According to HSE06, ottemannite tin sesquisulfide has a calculated E_gap of 1.24 eV. As measured, it has a band gap of 1.14 eV (powder, optical measurement).
According to r2SCAN+rVV10, the (010) surface of B3AsP2 in Cc has a γ_surf of 2.03 J m-2.
At the r²SCAN level, Ba1 Hf2 S4 in P21/m, No. 11 shows a mean atomic volume of 24.7 Å³ per atom.
According to r²SCAN, SmAl4C3N in Cm has a heat of formation of -0.60 eV atom⁻¹.
According to r2SCAN+U+rVV10, the (001) surface of Cu7Al2O10 in P-1 has a γ_surf of 1.08 J m-2.
According to GGA-PBEsol, BaGe2 (barium digermanide) in P4332, No. 212 has a heat of formation of -0.55 eV atom⁻¹.
At the r²SCAN level, B1 Be2 Li1 O4 in Pnma, No. 62 shows a mean atomic volume of 7.0 Å³ per atom.
According to r2SCAN+U, Cu16 Gd7 O32 W1 in C2, No. 5 has an incompressibility of 172 GPa.
At the r²SCAN level, the (13-2) surface of Al1 Cu3 Li1 O6 Sb1 in C2/c, No. 15 shows an ionization potential of 4.95 eV.
According to r²SCAN, O5 Sr3 Ti1 in P4/mmm, No. 123 has a ρ of 4.94 g/cm^3 and a cohesive energy of the solid of 5.94 eV atom⁻¹.
According to r²SCAN, LaSb3O9 in P21/m has a mean atomic volume of 12.9 Å³ per atom. As measured, it has a volume of 13.25 Å³/atom (293 K, diffraction).
According to HSE06, Se4 Te2 W3 in Cm, No. 8 has a calculated direct gap Eg^dir of 1.64 eV.
At the r²SCAN level, Li1 Mg2 N4 Sc1 Sr2 in P21, No. 4 shows a total magnetic moment per atom of 0.00 μ_B/atom.
At the r²SCAN level, B3 Os2 in P63/mmc, No. 194 shows a heat of formation of -0.15 eV atom⁻¹.
According to r²SCAN, O3 Sb1 Tl1 in Fd-3m, No. 227 has a total magnetic moment per atom of 0.00 μ_B/atom.
At the r2SCAN+rVV10 level, In1 K1 Pt1 in P21/c, No. 14 shows a ρ of 6.90 g/cm^3, a ΔE vs. competing phases of 126 meV per atom, a cohesive energy of the solid of 3.52 eV atom⁻¹ and an electronic DOS g(EF) of 0.33 per eV per atom.